Computed values

According to DFT-PBEsol, a sheet of HfZrSn₂Se₈ (-2.4% uniaxial strain along the shortest lattice vector) has a transverse in-plane strain ε_trans of 1.361 %.

According to DFT (LDA), CaSn2CdO4 (Pm) has a ρ of 5.421 g/cm3, an avg. NN distance rNN of 2.124 Å, a unit-cell parameter a of 5.064 Å, a lattice constant b of 3.668 Å, a length of lattice vector c of 7.701 Å and a β (conventional cell) of 103.5 deg.

According to DFT-PBE, CuPt-ordered AlGaAs₂ (R3m, rhombohedral) has a ρ of 4.325 g/cm3, an avg. NN distance rNN of 2.484 Å, a unit-cell parameter a of 4.061 Å, a length of lattice vector c of 19.88 Å and an average nearest-neighbor distance at the 4-coordinate As site of 2.486 Å.

According to DFT-PBE, CsPbCl₂Br perovskite (P4/mmm, tetragonal) has a directionally averaged hole effective mass (harmonic mean) of 0.193 m₀, a Hill shear modulus of 9.17 GPa, a polycrystalline Young's modulus (Hill) of 23.94 GPa, a c11 of 48.71 GPa and a c12 of 8.12 GPa.

At the MACE-MPA-0 (machine-learned potential) level, Ta₂NbVO₁₀ (Pm, monoclinic) shows a lowest Γ-point phonon frequency excluding acoustic modes (imaginary reported as negative) of -522.1 cm^-1.

At the HSE06@PBE level, YAl3O6 (C2/m) (+1.5% biaxial strain in the (001) plane) shows a theoretical VBM–CBM gap of 5.86 eV.

At the rigid-ion Morse (force field) level, Ba₂ZrTiO₆ (Fm3̄m, cubic) (biaxial ε∥ = -0.8%, (110) plane) shows an atomic volume of 13.6 Å^3/atom.

According to DFT-PBEsol, ScBr₂ (Fm3̄m, cubic) has a formation energy from the elements of -1.39 eV atom⁻¹.

According to DFT (LDA), Mo2S3Te (P3m1) (+3% uniaxial strain along [0001]) has a theoretical VBM–CBM gap of 0.00 eV.

According to DFT-PBE, Sr₂RuNbO₆ (P4/mmm, tetragonal) (biaxial ε∥ = +3%, (001) plane) has an atomic volume of 13.6 Å^3/atom.

At the DFT-r2SCAN level, Ta₅VN₆ (Cm, monoclinic) (remark: doubtful) shows a density of electronic states g(E) within roughly 0.4 eV on either side of the Fermi level of 0.153 states/eV per atom.

At the PET-OMat-S (machine-learned potential) level, Ti₃C₂Al (P6₃/mmc, hexagonal) shows a formation energy from the elements of -0.81 eV atom⁻¹.

At the DFT-PBE level, Mn₂AlSb (P2₁, monoclinic) (biaxial ε∥ = -1.6%, (100) plane) shows a magnetic moment per atom of 1.03 μB/atom.

According to DFT-PBE, Zr₂Al (I4/mcm, tetragonal) (biaxial ε∥ = +1.6%, (001) plane) has a density of electronic states g(E) within roughly 0.2 eV on either side of the Fermi level of 1.067 states/eV per atom.

At the DFT-PBE level, cubic SrSi₂ shows an atomic volume of 23.5 Å^3/atom. Experimentally, it has a volume of 23.26 Å³/atom (diffraction).

According to revPBE, KNbCl6 (I-4m2) (remark: doubtful) has a conduction-band effective mass of 1.61 m₀.

According to HSE06@PBE, CdZnP2S6 (C2) (+1% biaxial strain in the (001) plane) has a theoretical direct band gap of 3.389 eV.

At the MACE-MPA-0 (machine-learned potential) level, ZrTe (P6̄m2, hexagonal) (biaxial ε∥ = +1.5%, (0001) plane) shows an atomic volume of 23.9 Å^3/atom. In the lab, unstrained ZrTe (P-6m2) shows a volume of 23.63 Å³/atom (diffraction).

According to MACE-MPA-0 (machine-learned potential), dolomite-type SrB₂SnO₆ (R3̄, rhombohedral) has a formation energy from the elements of -2.58 eV atom⁻¹.

At the LAK level, SbO2 (I41/amd) shows a formation energy from the elements of -1.32 eV atom⁻¹. Experiment gives Sb2O4 (phase not stated) a formation enthalpy of -213 kcal/mol (298 K).

According to DFT (LDA), NbWMo2S8 (Cm) (at 3 GPa) (remark: doubtful) has a density of electronic states g(E) within roughly 0.4 eV on either side of the Fermi level of 0.237 states/eV per atom.

At the DFT-PBEsol level, ScAlGa2O6 (R3) shows a unit-cell parameter a of 5.025 Å, a length of lattice vector c of 13.60 Å, a ρ of 5.149 g/cm3 and an avg. NN distance rNN of 1.926 Å.

According to DFT (LDA), TaNbSb₂ (Imm2, orthorhombic) (remark: doubtful) has a Hill shear modulus of 65.25 GPa, a polycrystalline Young's modulus (Hill) of 171.0 GPa, a ν_VRH of 0.310, a polycrystalline P-wave velocity of 4.743 km/s, a shear sound speed (polycrystalline) of 2.488 km/s and a Debye temperature from elastic wave velocities of 303.3 K.

According to DFT-PBEsol, monoclinic HfO2 (P21/c) (-1% uniaxial strain along [001]) (remark: doubtful) has a directionally averaged hole effective mass (harmonic mean) of 2.801 m₀.